According to r²SCAN+rVV10, SnHf2SSe5 (space group P3m1, No. 156) has an electron effective mass of 0.44 mₑ.
According to r²SCAN, Ba2IrNiZn6 (space group R-3m) (-2% uniaxial strain along [1-100]) has a mean strain normal to the load axis of 0.776 %.
According to AM05, Pt2Co (space group Immm, No. 71) (up-up-down-down spin configuration) has a magnetic moment of 0.00 Bohr magnetons per atom.
At the EAM (force field) level, Au6NiPd (space group I4/mmm, No. 139) ((001) in-plane biaxial strain of +1%) shows an average volume per atom of 16.1 Å³/atom.
According to r²SCAN, monoclinic ferric niobate (space group P2/c, No. 13) has a hole eff. mass (directional harmonic avg.) of 1.633 mₑ and a maximum spin magnetic moment on a single atom of 4.127 μB.
At the r²SCAN+D3(BJ) level, Ni2Se3S (space group C2/m) (-0.75% biaxial strain in the (010) plane) shows an average volume per atom of 17.0 Å³/atom.
At the HSE06 level, Pt5Ni3Si4 (space group I-42m, No. 121) (I-42m atomic arrangement with 75% mixed pairs) shows a mean density of states in a window of roughly ±0.4 eV centred on EF of 0.296 states/eV per atom.
At the revPBE0 level, PtSnHfS6 (space group P-31m, No. 162) (remark: doubtful: it includes the strain energy of another functional's geometry) shows a configurational energy (P312 ordering taken as zero) of -42.65 meV atom⁻¹.
At the r²SCAN level, Al2CuIr (space group Cmme, No. 67) shows a unit-cell edge length a of 5.070 Å, a unit-cell parameter b of 8.055 Å, a lattice constant c of 5.206 Å, a crystal density of 9.677 g cm⁻³ and a ⟨dNN⟩ of 2.542 Å. In the lab, Al2CuIr (Cmme) shows a = 5.065 Å (X-ray powder diffraction, on the paper's own axes).
According to r²SCAN, BiBa2I (space group R-3m, No. 166) has a ΔHf of -1.65 eV per atom.
At the HSE06 level, Co3Mo (space group P-6m2, No. 187) (remark: doubtful: it relaxed to a cell whose proportions differ from the given one's by over 8%) shows a theoretical VBM–CBM gap of 0.00 eV.
According to r²SCAN, PbCaCs2Br6 (space group Fm-3m, No. 225) has an average volume per atom of 39.7 Å³/atom.
According to HSE06, Ga2Sr3As4 (space group C2/c, No. 15) ((100) in-plane biaxial strain of +1.6%) has a longest center-to-vertex distance in the Ga coordination polyhedron of 2.563 Å and an ε⊥ (normal to the (100) plane) of -1.062 %.
According to PBEsol, NiCoFe2B4 (space group Amm2, No. 38) ((010) in-plane biaxial strain of +1%) has a longest center-to-vertex distance in the B coordination polyhedron of 2.144 Å and an ε⊥ (normal to the (010) plane) of -1.193 %.
At the r²SCAN+D3(BJ) level, AlGaSTeSe (space group P1, No. 1) (remark: doubtful: it includes the strain energy of another functional's geometry) shows a relative energy taking the P1 atomic ordering with 71% unlike-species pairs as zero of 9.294 meV atom⁻¹.
According to GFN1-xTB (tight binding), Pd7Hg (space group Fm-3m) has a longitudinal acoustic velocity (polycrystalline average) of 3.456 km/s, a S-wave velocity of the polycrystalline material of 1.225 km/s and a θD from elastic constants of 165.4 K.
According to r²SCAN, MnNi2Sb (space group P4/mmm) (on the lattice of MnNi2As) has a magnetic moment of 0.00 Bohr magnetons per atom. Experimentally, unstrained MnNi2Sb (Fm-3m) has a saturation moment per atom of 0.8175 μB (low-temperature magnetization).
According to SevenNet-0+D3(BJ) (machine-learned potential), C2H6N10O2 (space group P-1, No. 2) (remark: doubtful: it relaxed to a cell whose proportions differ from the given one's by over 8%) has a ΔHf of -0.07 eV per atom. In experiments on C2H6N10O2 (P-1), the formation enthalpy is 425.7 kJ/mol (oxygen bomb combustion calorimetry).
According to r²SCANh, PtPbO3 (space group Cmcm, No. 63) has a theoretical smallest direct gap of 1.521 eV.
According to PBEsol, In7As4Sb3 (space group R3, No. 146) has an average volume per atom of 30.8 Å³/atom.
According to LDA, Cu2GaAlO4 (space group P-3m1) (-0.8% biaxial strain in the (0001) plane) has an electron effective mass of 0.55 mₑ.
At the PBEsol level, CrPd8 (space group I4/mmm) (spins alternating (110) planes) shows a crystal density of 11.63 g cm⁻³ and a ⟨dNN⟩ of 2.688 Å.
At the AM05 level, Zn5MgS6 (space group C222, No. 21) (uniaxially strained by -3% along [001]) shows an electron effective mass of 0.18 mₑ.
At the PBEsol level, Y4STe5 (space group C2/m, No. 12) shows a ΔHf of -1.44 eV per atom.